| compound | symmetry | case | experiment | functional | result |
|---|---|---|---|---|---|
| Ga$_{2}$IrLi | Fm$\bar{3}$m | - | a = 6.004 Å (diffraction) | DFT (PBEsol) | lattice constant a 6.034 Å; density 10.24 g/cm³; mean distance to the nearest neighbour 2.613 Å |
| GaAs | P6$_{3}$/mmc | under 1.5 GPa | GaAs (cubic, F-43m) at ambient pressure: density 5.3 g/cm³ (single crystal) | rev-vdW-DF2 | lattice constant a 4.105 Å; density 5.029 g/cm³; mean distance to the nearest neighbour 2.370 Å; mean distance from the As site to its 3 nearest neighbours 2.370 Å |
| Nb$_{2}$Hf$_{3}$O$_{10}$ | I4/mmm | ε$_{biax}$ = +1.2% in the (001) plane | - | DFT (r2SCAN) | lattice constant a 3.595 Å; lattice constant c 24.79 Å; density 9.136 g/cm³; mean distance to the nearest neighbour 2.179 Å; shortest distance from O to its first shell of neighbours 2.172 Å; longest distance from O to its first shell of neighbours 2.542 Å |
| SnTaC$_{2}$ | P6$_{3}$mc | under 5 GPa | - | DFT (PBEsol) | lattice constant a 3.413 Å; lattice constant c 11.61 Å; density 9.182 g/cm³; mean distance to the nearest neighbour 2.084 Å; mean distance from the Sn site to its 4 nearest neighbours 2.161 Å |
| PbSi$_{3}$C | C2/m | - | - | rev-vdW-DF2 | lattice constant a 11.18 Å; lattice constant b 3.113 Å; lattice constant c 11.91 Å; density 5.447 g/cm³; mean distance to the nearest neighbour 2.110 Å; β of the conventional cell 116.9 ° |
| AlB$_{5}$N$_{5}$P | Cm | - | - | PBE+D3(BJ) | lattice constant a 13.16 Å; lattice constant b 2.511 Å; lattice constant c 10.71 Å; density 2.115 g/cm³; mean distance to the nearest neighbour 1.522 Å; β of the conventional cell 126.1 ° |
| Ti$_{2}$ZrGeO$_{8}$ | P2 | uniaxial strain ε = +3% along [010] | - | DFT (PBE) | lattice constant a 5.347 Å; lattice constant b 5.582 Å; lattice constant c 5.624 Å; density 4.355 g/cm³; mean distance to the nearest neighbour 1.948 Å; shortest distance from Zr to its first shell of neighbours 2.061 Å |
| vacancy-ordered double perovskite PtCs$_{2}$I$_{6}$ | - | - | a = 11.158 Å (diffraction) | DFT (r2SCAN) | lattice constant a 11.57 Å; density 5.245 g/cm³; mean distance to the nearest neighbour 3.010 Å |